First-principles data

silver hexafluoroantimonate(V) (space group R-3) by GGA-PBEsol (remark: doubtful) → volume per atom 17.7 Å³/atom; vs experimental value: AgSbF6 (Ia-3): volume = 14.93 Å³/atom (diffraction)
ordered InP0.75Sb0.25 (space group Pmm2) by GGA-PBEsol → volume per atom 27.5 Å³/atom
InAl3N4 (space group Amm2) by BEEF-vdW → volume per atom 12.0 Å³/atom
scandium sulfide (Sc3S2) (space group R-3m) by GGA-PBEsol → volume per atom 18.9 Å³/atom
hafnium vanadium boride (HfVB4) (space group Pmma), 2 + 2 superlattice by GGA-PBEsol → volume per atom 8.8 Å³/atom
V6IrNi (space group Pm-3) by GGA-PBEsol → volume per atom 12.8 Å³/atom
Ge2 O7 Sr1 Zr1 (space group C2) by r²SCAN → volume per atom 13.9 Å³/atom
gold aluminum telluride (AuAlTe2) (space group R-3m) by PET-OMat-S+D3(BJ) (machine-learned potential) → volume per atom 28.9 Å³/atom
intermetallic Zr3Ag2AuAl3 (space group P-62m) by PET-MAD-S 1.6 (machine-learned potential) → volume per atom 18.6 Å³/atom
YCuGa5 (space group P4/mmm) by HSEsol → volume per atom 17.4 Å³/atom
intermetallic TiNbNi2Zn2 (space group P-3m1), -2% uniaxial strain along [1-100] by PET-OMat-S (machine-learned potential) → volume per atom 13.7 Å³/atom
ordered Ge0.5Si2.5C (space group Pmm2), +2.4% uniaxial strain along [100] by r²SCAN → volume per atom 15.1 Å³/atom
intermetallic Co2Ni3Ag (space group P4/mmm) by SevenNet-0 (machine-learned potential) → volume per atom 12.2 Å³/atom
Ge1 S1 Se1 (space group P21/m) by r²SCAN+rVV10 → volume per atom 21.5 Å³/atom
orthorhombic antimony(III) selenide (space group Pnma), +2% uniaxial strain along [001] by r²SCAN+D3(BJ) → volume per atom 28.0 Å³/atom; vs experimental value: unstrained Sb2Se3 (Pnma): volume = 27.09 Å³/atom (diffraction)
ScInZnSe3 (space group Cmcm) by HSE → volume per atom 25.2 Å³/atom
trilithium phosphate (space group I-42m) by GGA-PBEsol → volume per atom 9.6 Å³/atom; vs experimental value: Li3PO4 (Pnma): volume = 9.93 Å³/atom (diffraction)
barium palladium germanide (BaPdGe2) (space group R-3m) by MS2 → volume per atom 23.5 Å³/atom
intermetallic Ca2Ga3 (space group Immm) by GGA-PBEsol → volume per atom 22.5 Å³/atom
L12 Fe3Pt by r²SCAN → volume per atom 13.1 Å³/atom; vs experimental value: volume = 14.49 Å³/atom (diffraction)
LaScNi4In2 (space group P-6m2) by DFT-LDA → volume per atom 16.7 Å³/atom
beryllium palladium oxide (Be2PdO4) (space group Cmmm) by r²SCAN → volume per atom 8.5 Å³/atom
zinc-blende AlAs (space group F-43m), at 3 GPa by GGA-PBEsol → volume per atom 22.1 Å³/atom; vs experimental value: AlAs (F-43m) at ambient pressure: volume = 22.67 Å³/atom (diffraction)
strontium hafnium vanadium oxide (SrHfV2O8) (space group C2/m), +0.75% uniaxial strain along [001] by PET-OMat-S (machine-learned potential) → volume per atom 16.1 Å³/atom